Calculated properties

In the lab, CaMn2Ge2 (I4/mmm) shows an ordered moment of 2.67 μB (for Mn, 2 K, neutron powder diffraction). With DFT (PBEsol), we obtain for CaMn₂Ge₂ (Fmmm) a N(E) within ~0.4 eV of E_F of 0.586 states/eV per atom, a degree of spin polarisation around E_F of -25.70 % and a largest on-site spin moment of 2.162 Bohr magnetons.

Calculations on CaAl₂PtPb (Fmm2) with r2SCAN+SOC yield a N(E) within ~0.4 eV of E_F of 0.324 states/eV per atom.

Calculations on NiAgBi2 (P-3m1) with r2SCAN+rVV10 yield a N(E) within ~0.4 eV of E_F of 0.385 states/eV per atom.

Calculations on Zr₆C₅ (C2/m) with HSEsol yield a N(E) within ~0.4 eV of E_F of 0.206 states/eV per atom.

Calculations on Y₆InBiC₂ (Fm-3m) with SCAN yield a N(E) within ~0.4 eV of E_F of 0.439 states/eV per atom.

With DFT (PBEsol), we obtain for BaCaCu₄In₂ (Pmm2) a N(E) within ~0.4 eV of E_F of 0.524 states/eV per atom, a shear modulus (VRH average) of 19.61 GPa, an E_VRH of 52.34 GPa, a Γ-point frequency of the computational cell's topmost phonon branch of 216.6 cm-1, a mixing enthalpy with respect to Pmma CaCu₂In and Pmma BaCu₂In of 33.97 meV/atom and a ν_H of 0.335.

With rVV10, we obtain for tantalum tetrafluoride (Fmmm) (remark: doubtful: it relaxed to a cell whose proportions differ from the given one's by over 8%) a N(E) within ~0.4 eV of E_F of 0.565 states/eV per atom and a Γ-point frequency of the computational cell's topmost phonon branch of 596.8 cm-1.

Calculations on Sn2GeSi9 (P3m1) (+1.2% uniaxial strain along [0001]) with DFT (r2SCAN) yield a N(E) within ~0.4 eV of E_F of 0.107 states/eV per atom, a total energy per atom referenced to zero strain of 1.856 meV/atom and a uniaxial stress (tension positive) of 2.140 GPa.

With PBEsol+SOC, we obtain for Co₄Ni₂Al₅In (I4/mmm) a N(E) within ~0.4 eV of E_F of 0.574 states/eV per atom.

Calculations on AlB2-type tungsten diboride with optB86b-vdW yield a N(E) within ~0.4 eV of E_F of 0.445 states/eV per atom.

Calculations on Ag₂Cu₂Al₅In₃ (Fmm2) with vdW-DF2 yield a N(E) within ~0.4 eV of E_F of 0.375 states/eV per atom and a mixing enthalpy with respect to P4/mmm AgCuIn₄ and P4/mmm AgCuAl₄ of 79.30 meV/atom.

With r2SCAN+D3(BJ)-ATM+SOC, we obtain for Nb₂Au (P-1) a N(E) within ~0.4 eV of E_F of 0.849 states/eV per atom.